{"compound": "Ga2 In1 Ni3", "space_group": "P6/mmm", "system": "compare: mixture", "method": "RPBE", "V0 (RPBE) [Å3/atom]": 15.81, "RPBE formation energy [eV/atom]": -0.317}
{"compound": "lithium metaaluminate", "space_group": "Pnma", "system": "compare: structure", "method": "RPBE", "V0 (RPBE) [Å3/atom]": 8.22, "RPBE formation energy [eV/atom]": -2.475, "expt.": "LiAlO2 (P41212): volume 10.43 Å³/atom (345 K, diffraction), formation enthalpy -1188 kJ/mol (298.15 K, isoperibol solution calorimetry)"}